## rhombohedral SrTiO3 (11-20) surface [R-3], t_film = 10.7 Å
PBEsol results
ionization potential: 5.83 eV
measured: SrTiO3 (cubic perovskite, Pm-3m): ionisation energy = 7.5 eV ((001) face, photoelectron spectroscopy)

## monoclinic Ge7Si2C3 [Cm], neutral antisite Si on the Ge sublattice (Si(Ge)) (site 4 of 7), periodic cell with 36 atoms
HSE06 results
density of states within about 0.4 eV of the Fermi level: 0.022 states/eV per atom

## tetragonal BaNi2Ga2 (100) surface [I4/mmm], t_film = 8.3 Å
HSE06 results
work function: 3.19 eV

## L12 FePd3, Pb-on-Pd substitution (Pb(Pd)), site fraction 1/24
r²SCAN results
remark: doubtful
net spin moment of the cell: 35.19 μB